Calculated properties

We ran GGA-PBEsol on HfZr3C4 [Pm-3m] and found that its average volume per atom is 13 Å^3/atom.
We ran HSE06+D3 on Bi2AlS4Cl [P21/m] and found that its average volume per atom is 25 Å^3/atom.
We ran r²SCAN on Fe3Ni4 [I4/mmm] and found that its average volume per atom is 11 Å^3/atom.
We ran r²SCAN on Na2Al2Si3O10 [C2] and found that its average volume per atom is 15 Å^3/atom. Experiment gives Na2Al2Si3O10 (C2) a volume of 12.96 Å³/atom (diffraction).
We ran r²SCAN on Be2SnSiP4 [I-4] and found that its average volume per atom is 18 Å^3/atom.
We ran r²SCANh on Sc16In15AlO48 [R3] and found that its average volume per atom is 12 Å^3/atom.
When YOs2SiC [Cmcm] is calculated with r²SCAN+rVV10, the average volume per atom is 15 Å^3/atom.
When 3R-tantalum diselenide is calculated with r²SCAN+rVV10, the average volume per atom is 22 Å^3/atom. In experiments on TaSe2 (P63/mmc), the volume is 21.67 Å³/atom (diffraction).
We ran r²SCAN on PbZrO4 [P21] and found that its average volume per atom is 13 Å^3/atom.
We ran r²SCAN on Tb3Co2Ge4 [C2/m] and found that its average volume per atom is 19 Å^3/atom.
We ran r²SCAN on Co2FeGe [P4/mmm] and found that its average volume per atom is 12 Å^3/atom.
When InTa2S4 [Imm2] is calculated with r²SCAN+rVV10, the average volume per atom is 22 Å^3/atom.
We ran r²SCAN+rVV10 on silver chromium thiophosphate [C2/c] and found that its average volume per atom is 20 Å^3/atom. Experiment gives AgCrP2S6 (P2/c) a volume of 20.32 Å³/atom (diffraction).
When Hg5SeS4 [R3m] is calculated with r²SCAN, the average volume per atom is 27 Å^3/atom.
We ran r²SCAN0 on Ba7Sr8Mg(O2)16 [P1] and found that its average volume per atom is 15 Å^3/atom.
We ran r²SCAN+U on Y16Mo15O46(SO2) [P1] and found that its average volume per atom is 12 Å^3/atom.
We ran r²SCAN on BiScO4 [P-421m] and found that its average volume per atom is 13 Å^3/atom.
We ran r²SCAN+rVV10 on AgZn2InPo4 [I-42m] and found that its average volume per atom is 34 Å^3/atom.
When La3PtSn [Pnma] is calculated with r²SCAN+rVV10, the average volume per atom is 31 Å^3/atom.
We ran r²SCAN on Ag3SnTe4 [I-42m] and found that its average volume per atom is 33 Å^3/atom.
We ran r²SCAN on double perovskite La2ZnPtO6 and found that its average volume per atom is 13 Å^3/atom.
We ran r²SCAN+rVV10 on Hg4Te3Se [I-42m] and found that its average volume per atom is 33 Å^3/atom.
We ran r²SCAN+rVV10 on CuSn2Sb3 [Cm] and found that its average volume per atom is 28 Å^3/atom.
We ran r²SCAN on palladium monosilicide [P4/nmm] and found that its average volume per atom is 14 Å^3/atom. Measurements on PdSi (Pnma) find a volume of 14.65 Å³/atom (diffraction).